Simulation summary

Task: estimate the GGA-PBEsol result for ordered Sc₀.₂₅Ga₀.₅Al₀.₂₅N (space group Pm) (uniaxial strain ε = +2% along [010]).
Answer: calculated smallest direct gap 2.590 eV

Task: estimate the RPBE result for PbS₃Zr (space group P4mm).
Answer: calculated smallest direct gap 1.915 eV

Task: estimate the rev-vdW-DF2 result for ordered SnS₀.₂₅Se₀.₂₅Te₀.₅ (space group Pm).
Answer: calculated smallest direct gap 0.699 eV

Task: estimate the PBE0@PBE result for N₂SiZn (space group P2₁/c) (P = 5 GPa).
Answer: calculated smallest direct gap 5.765 eV

Task: estimate the LDA result for a sheet of ClGaTe.
Answer: calculated smallest direct gap 2.447 eV

Task: estimate the LDA+SOC result for cubic HfO₃Pb.
Answer: calculated smallest direct gap 2.204 eV
Experiment gives HfO3Pb (perovskite, Pbam) a band gap of 3.4 eV (optical measurement).

Q: What does GGA-PBE give for ordered CuGa₀.₅Al₀.₅Se₂ (space group I4̄) (uniaxial strain ε = +3% along [100])?
A: The calculated smallest direct gap is 0.494 eV.

Task: estimate the HSE03 result for Bi₂Br₂OS (space group P4̄m2).
Answer: calculated smallest direct gap 2.206 eV

Q: What does MS2 give for ordered PbSe₀.₅Te₀.₅ (space group Pm) ((010) plane strained biaxially by +3%)?
A: The calculated smallest direct gap is 0.669 eV.
Measurements on unstrained PbSe0.5Te0.5 (alloy, Fm-3m) find a band gap of 0.3 eV (300 K, optical gap).

Task: estimate the GGA-PBEsol result for YInN2 (space group I41/amd).
Answer: calculated smallest direct gap 1.411 eV

Task: estimate the r2SCAN+D3(BJ) result for ordered Hf₀.₅Zr₀.₅SnS₄ (space group Pm) ((001) plane strained biaxially by +2%).
Answer: calculated smallest direct gap 1.446 eV

Q: What does HSEsol give for LaTaO4 (space group Cmmm)?
A: The calculated smallest direct gap is 4.183 eV.

Q: What does mBJ give for HfZrO4 (space group Cmmm)?
A: The calculated smallest direct gap is 4.819 eV.

Q: What does HSE06 give for ordered Sn₀.₁₂₅Si₀.₈₇₅ (space group Pm)?
A: The calculated smallest direct gap is 0.631 eV.

Task: estimate the HSE03 result for PtS₄W (space group C2/m) (P = 3 GPa).
Answer: calculated smallest direct gap 0.747 eV

Q: What does GLLB-SC give for half-Heusler FeSbTa (space group F4̄3m) ((001) plane strained biaxially by -0.5%)?
A: The calculated smallest direct gap is 2.397 eV.

Q: What does r²SCAN give for ordered In₀.₅Al₁.₅O₃ (space group R3̄)?
A: The calculated smallest direct gap is 4.347 eV.

Q: What does HSE06@PBE give for HgCd3S2Se2 (space group Pmm2)?
A: The calculated smallest direct gap is 1.124 eV.

Task: estimate the HSE06 result for ordered Hf₀.₂₅Zr₀.₅Ti₀.₂₅O₂ (space group C222) ((001) plane strained biaxially by +2%).
Answer: calculated smallest direct gap 4.606 eV

Q: What does HSE06@PBE give for ordered Na₀.₅Li₀.₅TaO₂ (space group P3̄m1) ((0001) plane strained biaxially by +1.6%)?
A: The calculated smallest direct gap is 2.029 eV.

Task: estimate the rev-vdW-DF2 result for CdO₄Sn₃ (space group C2/m) (at the lattice parameters of Sn₃GeO₄).
Answer: calculated smallest direct gap 0.772 eV

Task: estimate the r²SCAN result for 3C-CSi.
Answer: calculated smallest direct gap 5.048 eV
In experiments on CSi (F-43m), the smallest direct gap is 6.0 eV (cubic, 300 K).

Task: estimate the GGA-PBEsol result for Cl₆SnTl₂ (space group Fm3̄m) ((001) plane strained biaxially by -3.6%).
Answer: calculated smallest direct gap 1.996 eV

Task: estimate the GGA-PBE result for GeO₂ (space group Cc).
Answer: calculated smallest direct gap 3.343 eV
As measured, GeO2 (rutile, P42/mnm) has an optical gap of 5.35 eV (direct-allowed transition).

Task: estimate the PBEsol0 result for a sheet of ordered Bi₂Se₀.₅S₂.₅.
Answer: calculated smallest direct gap 2.517 eV

Q: What does HSE06@PBE give for ordered MgGe₀.₅Si₀.₅N₂ (space group Pc)?
A: The calculated smallest direct gap is 4.793 eV.

Q: What does PBE+D3(BJ) give for CO₈Si₂Sn (space group C2) ((010) plane strained biaxially by +1.5%)?
A: The calculated smallest direct gap is 2.882 eV.

Q: What does HSEsol give for ordered Zr₀.₇₅Ti₀.₂₅O₂ (space group P4/mmm)?
A: The calculated smallest direct gap is 3.036 eV.

Task: estimate the GFN1-xTB (tight binding) result for ordered Si₀.₃₇₅Ge₀.₆₂₅ (space group P4̄3m).
Answer: calculated smallest direct gap 0.333 eV

Task: estimate the LDA result for MgO₄Sn₃ (space group P4mm).
Answer: calculated smallest direct gap 1.803 eV

Q: What does r2SCAN+rVV10 give for GeMgO₃ (space group R3̄) (at the lattice parameters of MgTiO₃)?
A: The calculated smallest direct gap is 3.925 eV.
Measurements on unstrained GeMgO3 (Pbca) find an optical gap of 5.68 eV (polycrystal, 295 K, diffuse reflectance).

Task: estimate the GGA-PBEsol result for Br₂KPZr (space group P6̄m2).
Answer: calculated smallest direct gap 0.871 eV